Relaxed structures from a DFT study of Cd on Si's site in Si3N4 (P63/m)

They can include metastable forms, forms that only their symmetry keeps from distorting, and reference structures, such as a clean host or a free molecule. Many lattices were held, and may come from another functional.

A supercell with the defect (1 Cd, 48 N and 35 Si atoms, charge -2), relaxed in r2SCAN:
84
Lattice="3.8027 -6.5864 5.8111 -7.6053 0 5.8111 -3.8027 -6.5864 -5.8111" pbc="T T T"
N -2.808 -8.734 -2.175
N -2.396 -4.57 -2.186
N -6.305 -6.452 -2.13
Si -4.031 -3.955 -2.124
N -1.223 -11.06 -1.046
N -8.985 -6.814 -0.753
Si -3.585 -9.286 -0.721
N -5.178 -8.569 -0.717
N -1.492 -6.744 -0.739
Si -6.195 -5.445 -0.725
Si -1.589 -5.03 -0.733
N -1.384 -1.948 -0.741
N -4.768 -4.472 -0.639
Cd -0.321 -10.511 0.73
N -7.603 -8.77 0.708
N -2.79 -8.753 0.729
Si -6.011 -8.106 0.735
Si -8.979 -7.713 0.728
Si -1.403 -7.666 0.735
N -6.195 -6.386 0.744
N -2.383 -4.561 0.743
N -3.804 -2.198 0.733
Si -2.218 -1.501 0.72
N 0.034 -8.448 0.752
Si -3.985 -3.918 0.759
N -3.869 -10.99 2.149
Si -2.503 -12.053 2.234
Si -5.441 -11.662 2.172
Si -3.593 -9.285 2.178
N -5.184 -8.561 2.188
N -8.976 -6.81 2.21
N -1.514 -6.747 2.208
Si -6.198 -5.441 2.193
Si 1.408 -5.404 2.176
Si -9.141 -5.073 2.179
Si -1.578 -5.037 2.197
N -7.543 -4.389 2.244
N -4.789 -4.439 2.189
N 0.015 -4.369 2.189
Si -7.392 -2.678 2.183
Si 0.212 -2.651 2.181
N -1.379 -1.96 2.177
N -1.214 -11.081 2.504
N -6.233 -11.211 3.63
Si -7.835 -10.51 3.59
N -7.607 -8.785 3.647
N -2.808 -8.743 3.627
Si 1.551 -8.137 3.597
Si -1.396 -7.747 3.619
N -6.18 -6.383 3.648
N 1.278 -6.438 3.565
N -2.425 -4.587 3.642
Si -4.007 -3.91 3.62
N -6.584 -2.163 3.633
N -3.807 -2.216 3.598
Si -2.222 -1.547 3.645
Si -5.173 -1.162 3.622
N -0.033 -8.814 3.658
Si -6.017 -8.116 3.654
Si -8.989 -7.744 3.657
N -3.741 -10.978 5.018
Si 1.304 -5.467 5.021
N -4.827 -4.364 5.046
Si -5.34 -11.666 5.077
Si -3.591 -9.268 5.077
N -5.157 -8.542 5.092
N -1.437 -6.802 5.083
Si -6.205 -5.399 5.079
Si -1.626 -5.078 5.09
N -7.594 -4.368 5.099
N -0.061 -4.404 5.093
Si -7.4 -2.647 5.082
N -5.982 -11.272 6.533
N -2.778 -8.78 6.536
Si -5.994 -8.024 6.537
Si -1.387 -7.753 6.53
N 1.364 -6.377 6.532
N -6.06 -6.289 6.523
N -2.471 -4.639 6.525
Si -4.024 -3.893 6.5
N -6.595 -2.138 6.537
N -4.815 -4.37 7.925
N -5.153 -8.538 7.984
N -1.428 -6.802 7.977

A supercell with the defect (1 Cd, 120 N and 89 Si atoms, charge -2), relaxed in r2SCAN:
210
Lattice="0 -13.1728 0 -11.408 -6.5864 0 0 0 -14.5277" pbc="T T T"
N -9.792 -17.869 -13.801
N -6.579 -15.376 -13.801
N -3.806 -15.366 -13.802
N -11.364 -15.021 -13.801
Si -9.786 -14.602 -13.801
Si -5.196 -14.339 -13.801
N -2.441 -12.956 -13.801
N -9.846 -12.86 -13.801
N -6.296 -11.239 -13.801
Si -7.841 -10.474 -13.801
Cd -0.32 -10.499 -13.801
N -7.602 -8.77 -13.801
N -2.787 -8.754 -13.801
N -10.396 -8.728 -13.802
Si -6.008 -8.107 -13.801
Si -8.977 -7.714 -13.801
Si -1.401 -7.667 -13.801
N -6.18 -6.381 -13.801
N -2.402 -4.572 -13.801
Si -3.997 -3.909 -13.801
Si -2.219 -1.493 -13.802
Si -5.445 -11.668 -12.354
N -3.879 -10.99 -12.357
Si -3.586 -9.287 -12.352
N -4.785 -4.438 -12.351
Si -9.147 -18.252 -12.345
Si -7.393 -15.856 -12.342
N -8.951 -15.113 -12.348
N -5.243 -13.392 -12.348
Si -10.008 -11.98 -12.345
Si -2.502 -12.045 -12.293
N -11.406 -10.956 -12.342
N -8.636 -10.931 -12.324
Si -11.202 -9.237 -12.348
N -5.18 -8.566 -12.349
N -8.967 -6.815 -12.316
N -1.502 -6.747 -12.319
Si -6.198 -5.438 -12.342
Si -1.594 -5.038 -12.337
N -7.548 -4.394 -12.279
N -1.383 -1.953 -12.342
N -1.225 -11.056 -12.025
N -10.015 -17.787 -10.885
N -6.583 -15.353 -10.885
Si -9.829 -14.7 -10.916
Si -5.188 -14.334 -10.892
N -10.001 -12.961 -10.904
N -6.254 -11.224 -10.884
Si -7.816 -10.486 -10.878
N -10.392 -8.755 -10.885
N -7.591 -8.782 -10.858
N -0.012 -8.79 -10.873
N -2.811 -8.746 -10.889
Si -6 -8.113 -10.894
Si -8.975 -7.75 -10.882
Si -1.395 -7.746 -10.905
N -6.168 -6.392 -10.888
N -2.415 -4.581 -10.875
Si -4.014 -3.928 -10.891
N -3.824 -2.222 -10.893
Si -2.239 -1.543 -10.883
N -2.526 -13.032 -10.844
Si -0.229 -10.529 -10.842
Si -9.194 -18.242 -9.443
Si -7.399 -15.853 -9.445
N -8.98 -15.14 -9.449
N -5.229 -13.386 -9.436
Si -10.028 -12.026 -9.446
Si -2.417 -12.03 -9.439
Si -5.391 -11.661 -9.444
N -11.406 -10.982 -9.434
N -8.631 -10.998 -9.432
N -3.801 -10.983 -9.437
N -1.002 -11.035 -9.363
Si -11.201 -9.264 -9.441
Si -3.59 -9.268 -9.444
N -5.18 -8.574 -9.434
N -9.006 -6.797 -9.429
N -1.412 -6.796 -9.439
Si -6.223 -5.441 -9.441
Si -1.588 -5.072 -9.439
N -7.598 -4.399 -9.421
N -4.816 -4.43 -9.436
N -1.38 -1.982 -9.435
N -10.011 -17.786 -7.978
N -11.403 -15.378 -7.977
N -6.588 -15.357 -7.989
Si -9.814 -14.701 -7.995
Si -5.19 -14.335 -7.991
N -9.999 -12.975 -7.991
N -2.409 -12.981 -7.978
N -6.23 -11.21 -7.988
Si -7.815 -10.508 -7.987
Si -0.195 -10.513 -7.965
N -10.392 -8.765 -7.987
N -7.607 -8.793 -7.979
N -2.784 -8.764 -7.988
Si -6.014 -8.119 -7.989
Si -1.377 -7.752 -7.993
Si -8.985 -7.748 -7.987
N -6.19 -6.395 -7.987
N -2.425 -4.622 -7.985
Si -4.01 -3.921 -7.99
N -3.808 -2.205 -7.988
Si -2.217 -1.524 -7.988
Si -9.178 -18.246 -6.538
Si -7.393 -15.856 -6.538
N -8.974 -15.145 -6.538
N -5.219 -13.386 -6.538
Si -10.027 -12.028 -6.538
Si -2.417 -12.027 -6.538
Si -5.39 -11.66 -6.538
N -11.407 -10.985 -6.538
N -8.624 -11.01 -6.538
N -3.799 -10.984 -6.538
N -1.012 -11.014 -6.538
Si -11.202 -9.267 -6.538
Si -3.589 -9.268 -6.538
N -5.177 -8.569 -6.538
N -9.008 -6.8 -6.538
N -1.406 -6.8 -6.538
Si -6.216 -5.444 -6.538
Si -1.59 -5.078 -6.538
N -7.589 -4.4 -6.538
N -4.814 -4.425 -6.538
N -1.379 -1.982 -6.538
N -10.011 -17.786 -5.097
N -11.403 -15.378 -5.098
N -6.588 -15.357 -5.087
Si -9.814 -14.701 -5.08
Si -5.19 -14.335 -5.085
N -9.999 -12.975 -5.085
N -2.409 -12.981 -5.097
N -6.23 -11.21 -5.087
Si -7.815 -10.508 -5.088
Si -0.195 -10.513 -5.11
N -10.392 -8.765 -5.089
N -7.607 -8.793 -5.096
N -2.785 -8.764 -5.088
Si -6.014 -8.119 -5.086
Si -1.377 -7.752 -5.083
Si -8.985 -7.748 -5.088
N -6.19 -6.395 -5.088
N -2.425 -4.622 -5.09
Si -4.01 -3.921 -5.085
N -3.808 -2.205 -5.087
Si -2.217 -1.524 -5.087
N -1.002 -11.035 -3.712
N -7.598 -4.399 -3.654
Si -9.194 -18.242 -3.632
Si -7.399 -15.853 -3.63
N -8.98 -15.14 -3.627
N -5.229 -13.386 -3.64
Si -10.028 -12.026 -3.629
Si -2.417 -12.03 -3.637
Si -5.391 -11.661 -3.631
N -11.406 -10.982 -3.642
N -8.631 -10.998 -3.643
N -3.801 -10.983 -3.638
Si -11.201 -9.264 -3.634
Si -3.59 -9.268 -3.631
N -5.18 -8.574 -3.641
N -9.006 -6.797 -3.646
N -1.413 -6.796 -3.637
Si -6.223 -5.441 -3.635
Si -1.588 -5.072 -3.636
N -4.816 -4.43 -3.639
N -1.38 -1.982 -3.64
N -10.015 -17.787 -2.19
N -6.583 -15.353 -2.191
Si -9.83 -14.7 -2.16
Si -5.188 -14.334 -2.183
N -10.001 -12.961 -2.171
N -2.526 -13.031 -2.231
N -6.254 -11.224 -2.191
Si -7.816 -10.486 -2.197
Si -0.229 -10.529 -2.233
N -10.392 -8.755 -2.19
N -7.591 -8.782 -2.216
N -0.012 -8.79 -2.202
N -2.811 -8.746 -2.186
Si -6 -8.113 -2.181
Si -8.975 -7.75 -2.193
Si -1.395 -7.746 -2.17
N -6.168 -6.392 -2.187
N -2.415 -4.581 -2.2
Si -4.014 -3.928 -2.184
N -3.824 -2.222 -2.182
Si -2.239 -1.543 -2.192
N -1.225 -11.056 -1.05
Si -2.502 -12.045 -0.782
N -8.636 -10.931 -0.751
N -8.967 -6.815 -0.759
N -1.502 -6.747 -0.756
N -7.548 -4.394 -0.797
Si -9.147 -18.252 -0.731
Si -7.393 -15.856 -0.733
N -8.951 -15.113 -0.727
N -5.243 -13.392 -0.727
Si -10.008 -11.98 -0.731
Si -5.445 -11.668 -0.721
N -11.406 -10.956 -0.733
N -3.879 -10.99 -0.718
Si -3.586 -9.287 -0.723
Si -11.202 -9.237 -0.728
N -5.18 -8.566 -0.727
Si -6.198 -5.438 -0.733
Si -1.594 -5.038 -0.738
N -4.785 -4.438 -0.724
N -1.383 -1.953 -0.733

A supercell with the defect (1 Cd, 48 N and 35 Si atoms, charge -2), relaxed in HSE06:
84
Lattice="3.7991 -6.5802 5.8041 -7.5982 0 5.8041 -3.7991 -6.5802 -5.8041" pbc="T T T"
N -2.805 -8.735 -2.174
N -2.396 -4.576 -2.184
N -6.3 -6.459 -2.13
Si -4.031 -3.961 -2.122
N -1.226 -11.057 -1.044
N -8.976 -6.816 -0.753
Si -3.58 -9.288 -0.721
N -5.173 -8.573 -0.717
N -1.489 -6.746 -0.739
Si -6.19 -5.452 -0.727
Si -1.589 -5.033 -0.734
N -1.382 -1.958 -0.741
N -4.765 -4.479 -0.64
Cd -0.319 -10.513 0.729
N -7.596 -8.772 0.705
N -2.789 -8.751 0.727
N 0.034 -8.453 0.75
Si -6.005 -8.111 0.733
Si -8.969 -7.715 0.726
Si -1.401 -7.668 0.733
N -6.19 -6.392 0.741
N -2.383 -4.566 0.741
N -3.801 -2.207 0.732
Si -2.216 -1.512 0.718
Si -3.984 -3.924 0.757
N -3.867 -10.99 2.144
Si -2.504 -12.053 2.23
Si -3.588 -9.286 2.175
N -5.179 -8.564 2.184
N -8.967 -6.812 2.206
N -1.511 -6.749 2.204
Si -6.194 -5.448 2.189
Si 1.405 -5.41 2.173
Si -9.132 -5.077 2.176
Si -1.577 -5.04 2.193
N -7.536 -4.395 2.24
N -4.786 -4.446 2.185
N 0.015 -4.374 2.185
Si -7.383 -2.686 2.179
Si 0.214 -2.659 2.177
N -1.377 -1.969 2.173
N -1.218 -11.078 2.498
N -6.23 -11.21 3.625
Si -7.831 -10.51 3.585
N -7.6 -8.787 3.64
N -2.804 -8.743 3.622
Si -6.011 -8.12 3.648
Si 1.549 -8.142 3.592
Si -1.393 -7.748 3.613
N -6.176 -6.389 3.643
N 1.275 -6.444 3.561
N -2.425 -4.592 3.636
Si -4.006 -3.917 3.614
N -6.576 -2.17 3.627
N -3.804 -2.224 3.592
Si -2.22 -1.559 3.639
Si -5.166 -1.169 3.616
N -0.034 -8.816 3.654
Si -8.979 -7.745 3.651
N -3.738 -10.977 5.009
Si 1.299 -5.473 5.015
N -4.824 -4.371 5.039
Si -5.334 -11.663 5.069
Si -3.586 -9.268 5.069
N -5.151 -8.544 5.085
N -1.435 -6.804 5.076
Si -6.202 -5.406 5.072
Si -1.625 -5.081 5.083
N -7.588 -4.374 5.091
N -0.063 -4.409 5.086
Si -7.392 -2.655 5.075
N -5.978 -11.273 6.524
N -2.774 -8.781 6.527
Si -5.988 -8.027 6.529
Si -1.384 -7.754 6.521
N 1.361 -6.383 6.523
N -6.055 -6.294 6.515
N -2.471 -4.644 6.516
Si -4.023 -3.899 6.491
N -6.587 -2.146 6.527
N -4.813 -4.377 7.915
N -5.148 -8.54 7.974
N -1.427 -6.804 7.966
Si -1.639 -5.079 7.972

A supercell with the defect (1 Cd, 48 N and 35 Si atoms, charge -2), relaxed in PBEsol:
84
Lattice="3.8129 -6.6042 5.8211 -7.6259 0 5.8211 -3.8129 -6.6042 -5.8211" pbc="T T T"
N -2.807 -8.761 -2.18
N -2.408 -4.582 -2.191
N -6.327 -6.491 -2.138
Si -4.053 -3.973 -2.131
N -1.244 -11.091 -1.04
N -9.008 -6.828 -0.754
Si -3.581 -9.326 -0.724
N -5.184 -8.613 -0.72
N -1.489 -6.763 -0.74
Si -6.218 -5.48 -0.731
Si -1.598 -5.042 -0.735
N -1.38 -1.972 -0.744
N -4.789 -4.5 -0.644
Cd -0.334 -10.556 0.731
N -7.625 -8.803 0.706
N -2.792 -8.779 0.729
Si -6.022 -8.15 0.734
Si -8.995 -7.733 0.729
Si -1.401 -7.693 0.735
N -6.217 -6.424 0.742
N -2.395 -4.574 0.743
N -3.814 -2.216 0.734
Si -2.22 -1.53 0.72
N 0.034 -8.499 0.754
Si -4.007 -3.938 0.759
N -3.883 -11.03 2.147
Si -2.522 -12.107 2.234
Si -5.464 -11.692 2.174
Si -3.59 -9.323 2.181
N -5.192 -8.604 2.191
N -8.997 -6.825 2.212
N -1.512 -6.766 2.208
Si -6.224 -5.477 2.195
Si 1.405 -5.437 2.181
Si -9.17 -5.083 2.182
Si -1.585 -5.049 2.2
N -4.813 -4.466 2.19
N -7.564 -4.411 2.249
N 0.016 -4.391 2.194
Si -7.399 -2.697 2.186
Si 0.226 -2.67 2.183
N -1.375 -1.985 2.179
N -1.233 -11.115 2.499
N -6.259 -11.242 3.636
Si -7.867 -10.544 3.599
N -2.805 -8.772 3.632
Si 1.56 -8.182 3.603
Si -1.389 -7.768 3.623
N 1.276 -6.477 3.573
N -2.44 -4.601 3.646
Si -4.031 -3.93 3.624
N -6.589 -2.176 3.638
N -3.818 -2.232 3.6
Si -2.223 -1.576 3.649
Si -5.177 -1.164 3.627
N -7.627 -8.818 3.651
N -0.033 -8.849 3.667
Si -6.028 -8.16 3.659
Si -9.005 -7.764 3.662
N -6.202 -6.422 3.653
N -3.751 -11.017 5.021
Si 1.296 -5.503 5.032
Si -5.358 -11.692 5.083
Si -3.588 -9.303 5.084
N -5.163 -8.583 5.101
N -1.437 -6.821 5.09
Si -6.232 -5.435 5.087
Si -1.637 -5.091 5.099
N -7.616 -4.389 5.108
N -4.854 -4.387 5.054
N -0.065 -4.427 5.103
Si -7.407 -2.667 5.09
N -6.01 -11.29 6.543
N -2.774 -8.813 6.546
Si -6.007 -8.07 6.548
Si -1.381 -7.775 6.54
N 1.36 -6.417 6.543
N -6.08 -6.328 6.535
N -2.49 -4.656 6.536
Si -4.05 -3.91 6.51
N -6.601 -2.151 6.547
N -4.84 -4.392 7.941
N -5.158 -8.577 7.997
N -1.429 -6.819 7.989
